First-principles data

| crystal | symmetry | case | theory | result | measured |
|---|---|---|---|---|---|
| PdAg₃(213) surface | I4/mmm | - | r2SCAN | vacuum work function 4.4 eV | - |
| La2NiSi2 | C2/m | no spin | r2SCAN | atomic volume 22 Å3/atom | - |
| MgCuZn | Imma | (031) surface | r2SCAN | surface energy σ 1.4 J/m² | - |
| AlTeI | Pnnm | - | HSE06 | atomic volume 43 Å3/atom | - |
| Al₇C₃N₃ | P6₃mc | interstitial boron atom (Bᵢ) | r2SCAN | single-atom boron binding energy in the host -0.51 eV; volume change on inserting one B atom -4.3 Å³; M_tot(host cell + one B atom) − M_tot(host cell) 1.01 Bohr magnetons | - |
| indium(I) tetrafluoroborate (InBF₄) | Pnma | (210) facet | the study of adsorption in HSE06+D4 (starting from r²SCAN+rVV10's structures) | ΔE_ads(CO) at the HSE06-D4 level -0.17 eV | - |
| Tl₂SnO₃ | Pnma | - | r2SCAN | incompressibility 45 GPa | - |
| U₅O₄S₅(001) surface | I4/mmm | - | r2SCAN | surface energy σ 0.5 J/m² | - |
| Pb₃₁CrSe₃₂ | Fmm2 | - | r²SCAN+rVV10 | D_calc 8.15 g/cc; ΔE vs. competing phases 16 meV/atom; atomization energy per atom 3.57 eV per atom | - |
| ordered Sr₃Sn₀.₁₂₅Ge₀.₈₇₅O₅ | Imm2 | - | G₀W₀@r²SCAN, before the exciton | computed G0W0 band gap without excitonic effects 4.99 eV | - |
| alpha-sodium metavanadate | - | - | r²SCAN+U | E_f -2.4 eV per atom | formation enthalpy -1148 kJ/mol (298 K, Barin's thermochemical tables) |
| Hf₃Al₃N | Fd3̄m | - | r2SCAN | computed bandgap 0.0 eV | - |
| spinel magnesium orthogermanate | - | - | r²SCAN+rVV10 | total (electronic + ionic) dielectric constant used for polaron modeling 7.9; mean LO-phonon energy ELO 87 meV | - |
| Sc₂CuGa₃ | Pmm2 | - | r²SCAN+rVV10 | atomic volume 17 Å3/atom | - |
| Zr₂V₂C₃ | C2/m | neutral carbon vacancy (Vac_C), carbon-rich environment | r2SCAN | formation enthalpy 2.3 eV | - |
| Ag₈BiGa₇O₁₆(100) surface | P1 | - | r2SCAN | surface energy σ 0.8 J/m² | - |